| formula | space group | case | functional | remark | result | observed |
|---|---|---|---|---|---|---|
| ZrS3 | P2_1/m | - | BLYP | it relaxed far from the starting structure | E_form -1.24 eV per atom | formation enthalpy = -619.8 kJ/mol, or -1.606 eV/atom (powder, assessed value from Chemical Thermodynamics of Zirconium) |
| rhodochrosite (MnCO3) | R-3c | - | DFT-PBE | - | Mn spin moment 4.21 μB | ordered moment = 5 μB (calcite, for Mn) |
| B1 HfC | - | - | r²SCAN+D4 | - | length of lattice vector a 4.633 angstrom | a = 4.638 Å |
| Rb2Zn3(SeO3)4 | P2_1/c | - | AM05 | - | cell volume per atom 18.6 Å3/atom | volume = 17.32 Å³/atom (293 K, diffraction) |
| KCu3S2 | C2/m | - | DFT (LDA) | - | length of lattice vector a 14.171 angstrom; lattice parameter b 3.772 angstrom; unit-cell edge length c 7.995 angstrom; angle β between lattice vectors a and c 113.04 ° | a = 14.773, b = 3.946, c = 8.182 Å (single crystal, X-ray diffraction, on the paper's own axes) |
| half-Heusler DyNiSb | - | at the r2SCAN geometry | r²SCAN with independent particles and HSE06's gap, where absorption reaches 1 per μm | by direct transitions alone, 1.09 eV above the indirect gap; 4f levels left out | calculated optical gap E_opt 1.54 eV | band gap = 0.13 eV (quoted experiment) |
| GdCd4O(BO3)3 | Cm | - | HSEsol | - | Gd spin moment 6.84 μB | - |
| C15 GdFe2 | - | - | r²SCAN+rVV10 | - | length of lattice vector a 7.345 angstrom | a = 7.4 Å (X-ray diffraction) |
| Ba3Cr2O8 | R-3m | - | PBE+U | - | electronic dielectric constant 4.72 | - |
| ZnSb2O6 | P4_2/mnm | - | r²SCAN0 | - | calculated min. direct gap 4.33 eV | band gap = 3.38 eV (tri-rutile, single crystal, optical absorption) |
| half-Heusler LuPtBi | F-43m | - | PBE0 | - | characteristic Debye temperature Θ 225 K | Debye temperature = 190 K (cubic half-Heusler, calorimetric, specific heat) |
| rocksalt EuSe | Fm-3m | - | B3LYP | - | bulk modulus B0 41 GPa | bulk modulus = 52 GPa (298 K) |